First-principles data

With r2SCAN, we obtain for NiIn3 [Cmcm] a bulk modulus of 76 GPa. With r2SCAN+U, we obtain for La8Mo7O24 [P-1] a bulk modulus of 151 GPa. With r2SCAN, we obtain for BaMgSb [P4/nmm] a bulk modulus of 29 GPa. With r2SCAN, we obtain for V5Ga3O [P63/mcm] a bulk modulus of 116 GPa. Calculations on CaB6 [Pm-3m] with r2SCAN+rVV10 yield a bulk modulus of 157 GPa. In experiments on CaB6 (Pm-3m), the bulk modulus is 170 GPa (powder, synchrotron XRD in a diamond anvil cell at room temperature). Calculations on Cs2LiPO4 [F-43m] with r2SCAN yield a bulk modulus of 51 GPa. Calculations on wurtzite-stannite Cu2ZnGeS4 [Pmn21] with r2SCAN yield a bulk modulus of 82 GPa. Calculations on AlZr3Si2Se3 [Pmmn] with r2SCAN yield a bulk modulus of 112 GPa.